Computed values

We ran DFT-PBE on Al2GaInSb4 in P-4m2 (remark: without LO-TO splitting) and found that its highest optical phonon frequency at Γ is 314 cm⁻¹. We ran PET-OMat-S (machine-learned potential) on NiCo5Fe4 in P4/mmm (remark: without LO-TO splitting) and found that its highest optical phonon frequency at Γ is 280 cm⁻¹. When chalcopyrite silver indium diselenide (+2% biaxial strain in the (001) plane) is calculated with DFT-r2SCAN (remark: without LO-TO splitting), the highest optical phonon frequency at Γ is 207 cm⁻¹. In experiments on unstrained AgInSe2 (I-42d), the highest zone-centre phonon is 219 cm⁻¹ (single crystal, polarised far-infrared reflectivity at room temperature). We ran PET-OMAD-S (machine-learned potential) on SnRbBr2I in P4/mmm (remark: without LO-TO splitting) and found that its highest optical phonon frequency at Γ is 75 cm⁻¹. When IGZO (InGaZnO4) in R3m (+1.2% biaxial strain in the (0001) plane) is calculated with PET-OMat-S (machine-learned potential) (remark: without LO-TO splitting), the highest optical phonon frequency at Γ is 599 cm⁻¹. When Zn7CdO8 in Amm2 is calculated with MACE-MPA-0 (machine-learned potential) (remark: without LO-TO splitting), the highest optical phonon frequency at Γ is 521 cm⁻¹. When a free-standing 2D crystal of gallium(II) sulfide (GaS) (+6% uniaxial strain in its plane, at right angles to a shortest lattice vector) is calculated with PET-OMAD-S (machine-learned potential) (remark: without LO-TO splitting), the highest optical phonon frequency at Γ is 342 cm⁻¹. When Ag3Li3Cl5Br in P3m1 is calculated with SevenNet-l3i5 (machine-learned potential) (remark: without LO-TO splitting), the highest optical phonon frequency at Γ is 352 cm⁻¹. When TiZrCa2O6 in I4/m is calculated with DFT-r2SCAN (remark: without LO-TO splitting), the highest optical phonon frequency at Γ is 834 cm⁻¹. When MoW in Cmmm is calculated with PET-OMat-S (machine-learned potential) (remark: without LO-TO splitting), the highest optical phonon frequency at Γ is 240 cm⁻¹. We ran DFT-PBE on Sc4YAlN6 in C2 (remark: without LO-TO splitting) and found that its highest optical phonon frequency at Γ is 641 cm⁻¹. We ran GFN1-xTB (tight binding) on SnSi3 in Fmm2 (+5.4% shear strain between [100] and [001]) (remark: without LO-TO splitting) and found that its highest optical phonon frequency at Γ is 473 cm⁻¹.